DFT (PBEsol) gives SrMnO3 in C2221 a net magnetic moment μ of 0.0 Bohr magnetons per atom.
r2SCAN meta-GGA gives IrNaRbO4 in P2/c, No. 13 a volume of 16 Å^3/atom.
r2SCAN+rVV10 predicts that In2NaKTe4 in I-4, No. 82 has a calculated electronic band gap of 1.4 eV.
r2SCAN0 gives Be2SrF6 in P2, No. 3 a calculated electronic band gap of 11.3 eV.
DFT (PBE) gives Mn3NiZnO8 in P1, No. 1 a volume of 10 Å^3/atom.
r2SCAN meta-GGA predicts that WEu2CaO6 in C2/m, No. 12 has a net magnetic moment μ of 1.4 Bohr magnetons per atom.
r2SCAN meta-GGA predicts that Pa2InBa2CsO9 in P4/mmm, No. 123 has an enthalpy of formation of -3.2 eV/atom.
DFT (PBE) predicts that Sb2O3 in Pnma has a calculated direct gap Eg^dir of 3.34 eV. Experiment gives Sb2O3 (Pccn) a band gap of 3.32 eV (powder, UV-Vis diffuse reflectance).